First-principles data

Within DFT-PBEsol, VCrB2 in Amm2, orthorhombic (+0.75% biaxial strain in the (001) plane) is found to have a DOS within ~0.2 eV of EF of 0.567 states/eV per atom, an avg. Fermi velocity vF of 3.451 10⁵ m/s, a strain energy Es of 1.992 meV atom⁻¹ and an average of the two in-plane principal stresses (tension taken as positive) of 4.929 GPa.
β-NaFeO2-type ZnGeN2 (+1.5% uniaxial strain along [100]) was studied in DFT-r2SCAN, where its lattice parameter along the a axis equals 5.535 angstrom, its lattice constant b equals 6.400 angstrom, its lattice parameter c equals 5.183 angstrom, its D_calc equals 6.006 g/cm^3, its mean distance to the closest neighbouring atom equals 1.904 angstrom and its shortest N–X distance (X in the first shell) equals 1.857 angstrom. As measured, ZnGeN2 (Pna21) has a = 5.467, b = 6.446, c = 5.191 Å (powder XRD, on the paper's own axes).
Y3Ta2N5O2 in I4/mmm, tetragonal (at 10 GPa) was studied in DFT-PBEsol (remark: doubtful: the gap is so narrow that the bands may be inverted), where its orientationally averaged effective hole mass (harmonic average) equals 0.134 m₀.
Within GW (G0W0 from r2SCAN), Bi2WO6 in C2/m, monoclinic (-3% uniaxial strain along [010]) is found to have a calculated min. direct gap of 3.485 eV.